Computed values

| formula | space group | case | functional | remark | result | measured |
|---|---|---|---|---|---|---|
| InGaS2 | P3m1 | sheet, 3 layers | PBE+D3(BJ) | - | average distance from each atom to its closest neighbor 2.443 Å; separation of the outermost nuclei along the surface normal 20.73 Å; average layer-to-layer distance 7.892 Å | - |
| Sn₂CuO₃ | P4/nmm | 2D sheet, 1 layer | DFT-LDA | - | E_f -1.1 eV/atom | - |
| MnBi₂Te₄ | - | 2D sheet | DFT (PBEsol) | - | valence band maximum below the vacuum level 4.6 eV | - |
| SrCaC2As4 | Pmmm | - | DFT-LDA | - | density of electronic states g(E) within roughly 0.4 eV on either side of the Fermi level 0.223 states/eV per atom | - |
| Ti₂SnO₆ | C222 | - | DFT-LDA | - | theoretical band gap 3.3 eV | - |
| (112̄0) HfTaN₂ surface | P6̄m2 | 4.5 Å film | PET-MAD-S 1.6 (machine-learned potential) | - | γ_surf 2.8 J m-2 | - |
| TiSSe | P3m1 | sheet, 2 layers | DFT-LDA | - | density of electronic states g(E) within roughly 0.2 eV on either side of the Fermi level 0.251 states/eV per atom | - |
| (010) MgSiP₂ surface | Pna2₁ | 4.0 Å film | HSE06@PBE | - | theoretical band gap 2.4 eV | bulk MgSiP2 (chalcopyrite, I-42d): band gap = 2.34 eV (UV-vis-NIR transmittance) |
| ordered WS₁.₅Se₀.₅ | P6̄m2 | chlorine-for-selenium substitution (ClSe), 16.7% Cl | PBE+D3(BJ) | doubtful | total magnetization of the cell 0.174 Bohr magnetons; largest single-site spin moment (m_max) 0.029 Bohr magnetons | - |
| SnGeBi₄Te₈ | C2/m | 2D sheet, 1 layer | HSE06@PBE | - | electron affinity χ 4.1 eV | - |
| tetragonal PbO | - | 2D sheet, 3 layers | DFT (r2SCAN) | - | electron affinity χ 2.3 eV | - |
| (110) LiZn surface | Pm3̄m | 8.6 Å film | PBE+D3 | - | density of electronic states g(E) within roughly 0.2 eV on either side of the Fermi level 0.448 states/eV per atom | - |